monoclinic Nb4AsP3 [C2, #5], -1% biaxial strain in the (010) plane; PET-MAD-S 1.6 (machine-learned potential); average volume per atom: 16.2 Å³/atom
trigonal MgSnN2 [P3m1, #156], at 12 GPa; MACE-MPA-0 (machine-learned potential); average volume per atom: 13.3 Å³/atom
tetragonal NbO2 [I4_1/amd, #141], at 9 GPa; DFT-PBE; average volume per atom: 11.5 Å³/atom [expt.: NbO2 (I41/a) at ambient pressure: volume 11.72 Å³/atom (diffraction)]
trigonal CaCd2PSb [P3m1, #156]; DFT-PBEsol; average volume per atom: 24.7 Å³/atom